Computed values

## Ge3As2Te3 in R3m
r²SCAN+D4 results
net magnetic moment: 0.00 μB/atom

## LiCr3O6 in R3
r²SCAN+U results
net magnetic moment: 0.70 μB/atom

## LiCu3Ru2O6 in C2/m
r²SCAN results
calculated least direct gap: 0.44 eV

## AgBiSn2Se4 in C2/m
r²SCAN+rVV10 results
volume: 25.8 Å³/atom

## CsHg2 in I4/mcm
r²SCAN results
formation energy: -0.20 eV/atom

## MnAlCrO4 in Imma
r²SCAN+U results
remark: the magnetic order is undecided
largest atomic moment: 4.02 μB
magnetisation: 0.00 T
lead of parallel spins over the best other order: -27 meV per magnetic atom
lab value: MnAlCrO4 (spinel, Fd-3m): saturation moment per atom = 0.179 μB (0 K)

## LiIr in P63/mmc
r²SCAN results
shear modulus: 65 GPa
Young's modulus: 171 GPa

## Gd4IrAu3 in Im-3m, no. 229
r²SCAN results
calculated band gap: 0.00 eV

## Rb3SeBr in R-3m, no. 166
HSE06 results
calculated least direct gap: 2.99 eV

## Lu4CuFe3O12 in P-1
r²SCAN+U results
volume: 10.8 Å³/atom

## Hf2WRe3 in P6_3/mmc, no. 194
GGA-PBE results
bulk modulus: 250 GPa

## La2B3C5 in Amm2, no. 38
GGA-PBE results
calculated band gap: 0.00 eV

## NaTi2Cl6 in Fdd2, no. 43
GGA-PBE results
largest atomic moment: 1.13 μB
magnetisation: 0.16 T
size of the spin polarisation at Fermi level: 100 %
lead of parallel spins over the best other order: 16 meV per magnetic atom

## K4Ra2SnAs4 in P6_1, no. 169
r²SCAN+rVV10 results
energy given off on taking up O2: 6.91 eV per molecule
mass that the first step takes up as O2: 6.2 %

## K2CuFeF6 in I4/mmm, no. 139
r²SCAN results
net magnetic moment: 0.00 μB/atom

## KYbCl3 in Pnma
GGA-PBE results
net magnetic moment: 0.00 μB/atom

## CsInTe2 in I4/mcm, no. 140
r²SCAN+rVV10 results
formation energy: -0.92 eV/atom

## Nb2Mn3Fe in C2, no. 5
r²SCAN results
formation energy: -0.01 eV/atom

## K2Cu(CO3)2 in C2/m
r²SCAN results
volume: 13.7 Å³/atom
lab value: K2Cu(CO3)2 (Fdd2): volume = 14.11 Å³/atom (diffraction)

## Y3CoNi2Ga3 in P-62m, no. 189, no spin
r²SCAN results
density: 6.83 g/cm³
cohesive energy: 4.41 eV/atom
states at Fermi level: 0.77 per eV per atom

## Ta3Co2 in P4/mbm, no. 127
r²SCAN results
largest atomic moment: 0.78 μB
magnetisation: 0.00 T
size of the spin polarisation at Fermi level: 0.0 %
lead of parallel spins over the best other order: -21 meV per magnetic atom

## Ag2SrSiSe4 in I-42m, no. 121
HSE06 results
calculated least direct gap: 1.77 eV
density: 5.30 g/cm³
energy above competing phases: -20 meV/atom

## NaCrTe2 in Fd-3m, no. 227
GGA-PBE results
formation energy: -0.47 eV/atom

## TlAlF6 in P4_122, no. 91
PBE0 results
volume: 18.8 Å³/atom

## TeAtI in Fmm2, no. 42
r²SCAN+rVV10 results
calculated band gap: 0.00 eV

## potassium germanium iodide in P2_1/m, no. 11
r²SCAN+rVV10 results
formation energy: -0.83 eV/atom

## Ba2ThS6 in I4_1/amd, no. 141
r²SCAN+rVV10 results
formation energy: -1.93 eV/atom

## KBiSe2 in R-3m
GGA-PBE results
formation energy: -0.80 eV/atom

## indium oxyhydroxide in Pmn2_1, no. 31
r²SCAN+rVV10 results
density: 6.19 g/cm³
energy above competing phases: -8 meV/atom
lab value: density = 6.25 g/cm³ (X-ray density)

## CaCo3O4 in Pmn2_1, no. 31
r²SCAN+U results
calculated least direct gap: 1.76 eV

## Mn3Co11Si2 in Pm-3m
r²SCAN results
density: 8.01 g/cm³
cohesive energy: 4.63 eV/atom
states at Fermi level: 0.62 per eV per atom

## Cs3Co2Fe2O8 in P1, no. 1
r²SCAN+U results
calculated band gap: 1.37 eV